Simulation summary

Compound	Symmetry	System	Theory	Result	expt.
θ-Ga2Cu	P4/mmm	+4.5% (001) biaxial strain	r2SCAN	volume 16 Å³ per atom	unstrained Ga2Cu (P4/mmm): volume = 15.59 Å³/atom (diffraction)
VAlO4	P6_3mc	-	r2SCAN	electron effective mass 3.14 mₑ	-
ordered In0.5Ga0.5Se	-	atomically thin sheet, uniaxial strain εyy = +1.6%, y in-plane and ⊥ shortest lattice vector	PBE	strain energy 1.271 meV atom⁻¹; uniaxial stress (tension positive) 0.846 N/m	-
Ga5AlP3As3	Pmm2	-2% uniaxial strain along [001]	PBEsol	lattice parameter a 3.953 Å; unit-cell parameter b 3.954 Å; c 16.30 Å; calculated density 4.519 g cm⁻³; mean nearest-neighbour (NN) spacing 2.393 Å; minimum first-shell coordination distance d_min of Ga 2.367 Å	-
B2AlP2N	P3m1	-	MS2	calculated E_gap 0.0 eV	-
AlBN2	P3m1	-	PW91	volume 8 Å³ per atom	-
spinel In2ZnO4	Fd-3m	-	SevenNet-l3i5 (machine-learned potential)	G_Hill 57.01 GPa; polycrystalline Young's modulus (Hill) 150.7 GPa; c11 200.7 GPa; c12 111.0 GPa; c44 66.95 GPa; Voigt-Reuss-Hill Poisson ratio ν_VRH 0.322	-
PtVSe4	C2/m	-	PBE+D3(BJ)	lattice parameter a 12.40 Å; unit-cell parameter b 3.555 Å; c 6.297 Å; calculated density 7.780 g cm⁻³; mean nearest-neighbour (NN) spacing 2.508 Å; β angle of the conventional unit cell 120.2 degrees	-
MnAuP	P-62m	-	rev-vdW-DF2	total magnetic moment per atom 1.3 Bohr magnetons per atom	-
Ge2SiN4	R3m	-	PET-OMat-S (machine-learned potential)	formation energy per atom -0.3 eV per atom	-
Bi2Te2Se	-	sheet, -0.8% biaxial strain in its plane	PBEsol	wavenumber of the lowest-lying optical phonon at the Brillouin zone centre (negative if imaginary) 39.65 1/cm	-
cubic TiPbO3	Pm-3m	starting from the Pm-3m structure	PBE+rVV10L	calculated E_gap 1.6 eV	-